Calculated properties

[r2SCAN+rVV10] beta′-As2Te3: shear modulus G = 20.2 GPa, Young's modulus (Y) = 47.9 GPa, Poisson ratio (ν) = 0.19, density ρ = 6.18 g/cc, bulk modulus of elasticity = 19.8 GPa, elastic anisotropy (universal index) = 2.6; vs measured: As2Te3 (C2/m): bulk modulus = 24 GPa (powder, high-pressure X-ray diffraction); As2Te3 (monoclinic, C2/m): density = 6.25 g/cm³
[r²SCAN] Sc3Zn2Al4 (C2/m, #12): volume-normalised absorption cross-section of a small spherical particle in water over 400–700 nm = 16 μm²/μm³, volume-normalised absorption cross-section of a small spherical particle in water over 700–1350 nm = 5.8 μm²/μm³
[r²SCAN] Y3Fe (Pnma, #62): product of resistivity and electron mean free path along the least favourable axis = 55.8 ×10⁻¹⁶ Ω m²
[r²SCAN] Y3AsS6 (Cmc2_1, #36): average atomic basin volume of yttrium from Bader analysis = 14.8 Å3, average atomic basin volume of arsenic from Bader analysis = 20.1 Å3, average atomic basin volume of sulfur from Bader analysis = 29.0 Å3
[r2SCAN+rVV10] KAuBr4 (P2_1/c, #14): hole eff. mass (c direction) = 1.6 m₀, hole effective mass along b = 2.6 m₀, hole effective mass perpendicular to the bc plane = 35 m₀
[r²SCAN] CaBi2O4 (Fdd2): bulk modulus K = 84 GPa
[r²SCAN] Ta7In (Cmmm, #65): CIE L* = 79, a* = 1, CIELAB yellow-blue coordinate b* = 4, metric chroma C*ab = 4
[r2SCAN+rVV10] KAgLaCl5 (C2/c): nearest-neighbour bond length d(Ag–Cl) = 2.56 Å, nearest-neighbour bond length d(La–Cl) = 2.76 Å, nearest-neighbour bond length d(K–Cl) = 3.04 Å
[r²SCAN] LaPdPtGa2 (P4/nmm, #129): atomic volume = 20 Å^3/atom
[r²SCAN] Ca4Mg3 (P6/mmm): product of resistivity and electron mean free path along the least favourable axis = 14.6 ×10⁻¹⁶ Ω m²
[r2SCAN+U] CaEu2Cu2O6 (C2/c): n(O 2p) per atom summed over filled states = 5.0, DOS-weighted average of E − EF over occupied O 2p states = -2.82 eV
[r²SCAN] W2CoRh (I4/mmm, #139): atomic volume = 14 Å^3/atom
[HSE06] Na2CaPbO4 (P2/m): theoretical direct band gap = 2.64 eV, theoretical band-gap energy (incl. SOC) = 2.47 eV, theoretical smallest direct gap including spin–orbit coupling (SOC) = 2.64 eV
[r²SCAN] La3NiGeS7 (P1, #1): electron effective mass me* (2° off the b-axis) = 5.9 m₀, electron effective mass at 24° from [1−11] = 38 m₀
[r2SCAN+U+rVV10 shifted to the HSE06 gap] CoC4O4·4H2O (C2/c, #15): E_onset (direct absorption, α = 1/μm) = 3.51 eV, theoretical absorption onset energy minus bandgap = 0.10 eV, E_onset (direct absorption, α = 10/μm) = 4.22 eV, α at 589 nm (direct transitions only) = 0.00 per μm, limiting efficiency of a 0.5-micrometre-thick solar cell based on the direct absorption spectrum = 1.0 %
[r²SCAN] Ti2FePd (P4/mmm, #123): atomic volume = 15 Å^3/atom